A neutral O interstitial (Oᵢ) in AlB₄N₅ (space group I4̄) (30-atom cell) was studied in GW (G0W0 from r2SCAN), where its calculated largest energy gap near the Fermi level equals 5.649 eV and its calculated HOMO-LUMO energy gap ΔE_HL equals 5.649 eV. A substitutional Cl impurity at the Br site (Cl_Br) (next to 2 K and 2 Sr) in SrKBr₃ (space group Cmcm) (1 in 18) was studied in r2SCAN meta-GGA, where its calculated largest energy gap near the Fermi level equals 5.080 eV and its calculated HOMO-LUMO energy gap ΔE_HL equals 5.080 eV. A substitutional S impurity at the O site (S_O) (site 2 of 3) in Al₄CO₄ (space group Cmc2₁) (3.12% S) was studied in HSE12, where its calculated largest energy gap near the Fermi level equals 4.390 eV and its calculated HOMO-LUMO energy gap ΔE_HL equals 4.390 eV. A neutral Si vacancy defect (Vac_Si) (site 2 of 4) in Ge₅Si₂ (space group Cm) (42-atom cell) was studied in HSE06 hybrid DFT, where its calculated largest energy gap near the Fermi level equals 0.352 eV and its calculated HOMO-LUMO energy gap ΔE_HL equals 0.000 eV. A substitutional Mg impurity at the Sr site (Mg_Sr) in layered perovskite TiSr₂O₄ (1 in 10) was studied in HSE06 hybrid DFT, where its calculated largest energy gap near the Fermi level equals 3.661 eV and its calculated HOMO-LUMO energy gap ΔE_HL equals 3.661 eV. In experiments on undoped TiSr2O4 (I4/mmm), the band gap is 3.5 eV (powder, UV-Vis against BaSO4). Within PBEsol0, Nb substituting for Si in Cu2CdSiS4 (space group Pmn21) (1 in 4) is found to have a calculated largest energy gap near the Fermi level of 1.940 eV, a calculated HOMO-LUMO energy gap ΔE_HL of 1.940 eV, a net spin magnetic moment per cell of 1 μ_B and a largest on-site spin moment of 0.710 μ_B. Experiment gives undoped Cu2CdSiS4 (orthorhombic, Pmn21) a band gap of 2.45 eV. Mg2Hg5Te7 (space group Cm) was studied in HSE06 hybrid DFT, where its calculated largest energy gap near the Fermi level equals 0.379 eV and its calculated HOMO-LUMO energy gap ΔE_HL equals 0.379 eV. A substitutional Hg impurity at the Ga site (Hg_Ga) (site 2 of 4) in ordered GaSe₀.₅S₀.₅ (space group P6̄m2) (1 in 24) was studied in HSE06+D3(BJ) (remark: doubtful: the moment doesn't fit the electron count, so bands are partly filled on this k-mesh), where its calculated largest energy gap near the Fermi level equals 1.283 eV, its calculated HOMO-LUMO energy gap ΔE_HL equals 0.000 eV, its net spin magnetic moment per cell equals 0.500 μ_B and its largest on-site spin moment equals 0.061 μ_B. Zn₂HgCd₃Te₆ (space group P1) was studied in DD-PBE0, where its calculated largest energy gap near the Fermi level equals 0.845 eV and its calculated HOMO-LUMO energy gap ΔE_HL equals 0.845 eV. Within CAM-B3LYP, a neutral Te vacancy in HgGa2Se3Te (space group P1) (35-atom cell) is found to have a calculated largest energy gap near the Fermi level of 4.273 eV and a calculated HOMO-LUMO energy gap ΔE_HL of 4.273 eV. Within r2SCAN+rVV10, a substitutional Cr impurity at the Ag site (Cr_Ag) in AlAgS₂ (space group P3m1) (1 in 9) is found to have a calculated largest energy gap near the Fermi level of 1.076 eV and a calculated HOMO-LUMO energy gap ΔE_HL of 1.076 eV. As measured, undoped AlAgS2 (I-42d) has a band gap of 3.13 eV (single crystal, room-temperature gap). Within HSE06 hybrid DFT, a substitutional vanadium impurity at the Zr site in a sheet of ordered Hf₀.₆Zr₀.₄Se₂ (1 in 4) (remark: doubtful: the moment doesn't fit the electron count, so bands are partly filled on this k-mesh) is found to have a calculated largest energy gap near the Fermi level of 0.979 eV, a calculated HOMO-LUMO energy gap ΔE_HL of 0.000 eV, a net spin magnetic moment per cell of 2 μ_B and a largest on-site spin moment of 1.909 μ_B. Within r2SCAN meta-GGA, Al₂BiLaO₆ (space group Imm2) is found to have a calculated largest energy gap near the Fermi level of 3.919 eV and a calculated HOMO-LUMO energy gap ΔE_HL of 3.919 eV. Within HSE06 hybrid DFT, a neutral Bi vacancy defect (Vac_Bi) (site 1 of 3) in Bi₄MgO₈ (space group P1̄) (26-atom cell) is found to have a calculated largest energy gap near the Fermi level of 0.766 eV and a calculated HOMO-LUMO energy gap ΔE_HL of 0.000 eV. Within HSE06 hybrid DFT, a substitutional In impurity at the Hg site (In_Hg) in HgSr₂O₂Br₂ (space group C2/m) (1 in 4) is found to have a calculated largest energy gap near the Fermi level of 2.733 eV, a calculated HOMO-LUMO energy gap ΔE_HL of 0.970 eV, a net spin magnetic moment per cell of 1 μ_B and a largest on-site spin moment of 0.203 μ_B. Within r2SCAN+rVV10, BiCu₂LaO₂Te₂ (space group P4mm) is found to have a calculated largest energy gap near the Fermi level of 0.308 eV and a calculated HOMO-LUMO energy gap ΔE_HL of 0.308 eV.